Computed values

LDA gives Ru2 S1 Sb1 (space group Pmm2, #25) a mass density of 9.274 g cm⁻³, a mean nearest-neighbor separation of 2.420 angstrom, an a-axis length of 2.928 angstrom, a unit-cell edge length b of 3.616 angstrom, a c-axis lattice parameter of 6.021 angstrom and an average Sb-site bond length (6 nearest neighbors) of 2.734 angstrom.

rev-vdW-DF2 gives PtSnTa2Se8 (space group P3m1) a V/N of 23.1 A^3/atom.

r²SCAN gives ordered Si1.5Ge0.5C (space group P3m1, #156) (at 8 GPa) a density of states N(E) averaged over approximately E_F ± 0.2 eV of 0.177 states/eV per atom.

GFN1-xTB (tight binding) gives Ga3ScO6 (space group R3) (R3 order with 50% unlike pairs) a V/N of 10.1 A^3/atom.

PET-OMat-S (machine-learned potential) gives N1 O2 Ru1 Sr1 (space group P4/mmm, #123) a V/N of 12.4 A^3/atom.

GGA-PBEsol gives an ultrathin sheet of Mo1 O3 (+1.2% biaxial strain in its plane) an energy difference ΔE with respect to the unstrained lattice of 1.915 meV per atom and a mean in-plane 2D stress (positive = tensile) of 1.892 N/m.

SevenNet-l3i5 (machine-learned potential) predicts that Al1 Sb2 Ti1 (space group P-4m2, #115) has a c44 of 13.42 GPa, a Poisson's ratio (Hill) of 0.409, a longitudinal sound velocity v_l (polycrystalline) of 3.755 km/s, a transverse elastic wave velocity in the polycrystal of 1.471 km/s and a θ_D from elastic constants of 158.1 K.

GGA-PBEsol gives As2 Cd1 (space group I4_122, #98) (+3% biaxial strain in the (001) plane) an ε_zz (z normal to the (001) plane) of -2.310 %.

GGA-PBEsol gives ScLuAl2Se6 (space group P21/c) a V/N of 22.7 A^3/atom.

non-SCC DFTB (tight binding) gives SiO2 (space group Pna21) a V/N of 13.9 A^3/atom. In experiments on SiO2 (P3221), the volume is 12.56 Å³/atom (diffraction).

GW (G₀W₀@PBE) predicts that MgZnSSe (space group P3m1) has a theoretical minimum direct energy gap of 2.844 eV.

GGA-PBEsol gives Cu3Mn (space group Pmmm) (-3% biaxial strain in the (001) plane) an a-axis length of 2.430 angstrom, a unit-cell edge length b of 3.565 angstrom, a c-axis lattice parameter of 5.258 angstrom, a mass density of 8.953 g cm⁻³, a mean nearest-neighbor separation of 2.430 angstrom and a minimum first-shell coordination distance d_min of Mn of 2.430 angstrom.

EAM (force field) predicts that Mo3 W4 (space group Fmm2, #42) (remark: without LO-TO splitting) has a maximum zone-center phonon frequency (no LO-TO splitting) of 269 cm^-1.

LDA gives N1 V1 (space group P6_3/mmc, #194) (-2% biaxial strain in the (0001) plane) a V/N of 8.0 A^3/atom. When unstrained N1 V1 (Fm-3m) is measured, the volume is 8.82 Å³/atom (293 K, diffraction).

r2SCAN+D3(BJ) predicts that ordered Sr0.5Ca0.5Cd2Sb2 (space group P-3m1, #164) has a theoretical band gap of 0.46 eV.

LDA predicts that Au has a density of states N(E) averaged over approximately E_F ± 0.2 eV of 0.281 states/eV per atom, a mean carrier speed at the Fermi energy of 13.47 10⁵ m/s, an arithmetic mean of the Voigt and Reuss shear moduli of 26.93 GPa, a Young's modulus (Voigt–Reuss–Hill average) of 77.22 GPa, a c11 of 213.9 GPa and a c12 of 184.2 GPa. Experiment gives Au (Fm-3m) a shear modulus of 27.9 GPa (fcc), a Young's modulus of 74.5 GPa (fcc), a C11 of 186 GPa (single crystal, 298 K, adiabatic) and a C12 of 163.1 GPa (fcc, 300 K).

MACE-MPA-0 (machine-learned potential) predicts that C3 Pb2 Si3 Sn2 (space group R3m, #160) (remark: without LO-TO splitting) has a maximum zone-center phonon frequency (no LO-TO splitting) of 751 cm^-1.

r²SCAN gives MgTiCrO5 (space group P-1) a maximum site-projected spin moment of 1.960 Bohr magnetons.

GGA-PBEsol gives ordered In0.25Al0.75P (space group Pm, #6) (at 1.5 GPa) an a-axis length of 6.420 angstrom, a unit-cell edge length b of 3.905 angstrom, a c-axis lattice parameter of 6.765 angstrom, a mass density of 3.130 g cm⁻³, a mean nearest-neighbor separation of 2.369 angstrom and a minimum first-shell coordination distance d_min of P of 2.324 angstrom.

Stillinger-Weber (force field) gives Cd3 Hg3 S3 Se2 Te1 (space group P31m, #157) a V/N of 27.2 A^3/atom.

GGA-PBE predicts that As1 In3 P2 (space group P3m1, #156) (remark: doubtful) has a c44 of 24.26 GPa, a Poisson's ratio (Hill) of 0.303, a theoretical Vickers hardness (H_v, empirical model) of 3.767 GPa, a longitudinal sound velocity v_l (polycrystalline) of 4.290 km/s, a transverse elastic wave velocity in the polycrystal of 2.279 km/s and a θ_D from elastic constants of 250.5 K.

GGA-PBE predicts that ordered Sc0.25Ga0.5Al0.25N (space group P3m1, #156) (at 16 GPa) (remark: without LO-TO splitting) has a maximum zone-center phonon frequency (no LO-TO splitting) of 815 cm^-1.

LDA+U gives SnZnPF (space group P4/mmm) a V/N of 17.6 A^3/atom.

GGA-PBEsol gives a sheet of TiF3 (-2% biaxial strain in its plane) a spin polarization near the Fermi level of 100 % and a maximum site-projected spin moment of 0.789 Bohr magnetons.